DFT results

## SiGe [P3m1]
Tersoff (force field) results
remark: without LO-TO splitting
highest zone-center phonon: 504 cm-1
experiment: Si0.5Ge0.5 (diamond-type random alloy, Fd-3m): highest zone-centre phonon = 490 cm⁻¹ (film, 300 K, Raman scattering)

## Sc2InAlO6 [R3], -2% biaxial strain in the (0001) plane
SevenNet-0 (machine-learned potential) results
volume: 11 Å³/atom

## Au3Ag3Sn2 [No. 25]
GGA-PBEsol results
lattice constant a: 3.024 Å
lattice constant b: 9.382 Å
lattice constant c: 5.308 Å
density: 12.70 g/cm³
mean distance to the nearest neighbour: 2.875 Å
shortest distance from Sn to its first shell of neighbours: 2.994 Å

## KCu3O2 [No. 166], at p = 2.5 GPa
r2SCAN+D3(BJ) results
electron effective mass: 1.20 m_e

## Ag2FBr [P4/nmm]
PET-MAD-S 1.6 (machine-learned potential) results
formation energy: -0.8 eV/atom

## α-Si3N4, -0.75% (0001) biaxial strain
HSE06@PBE results
calculated band gap: 6.3 eV
experiment: unstrained Si3N4 (P31c): optical gap = 5.6 eV (powder, diffuse reflectance edge)

## Mg3ZnO4 [No. 123], uniaxial strain ∥ [001]: -2.4%
GGA-PBE results
mean transverse strain: 0.742 %

## AlGaAs2 [No. 156], constrained to the AlGaP2 lattice
GGA-PBE results
calculated band gap: 1.2 eV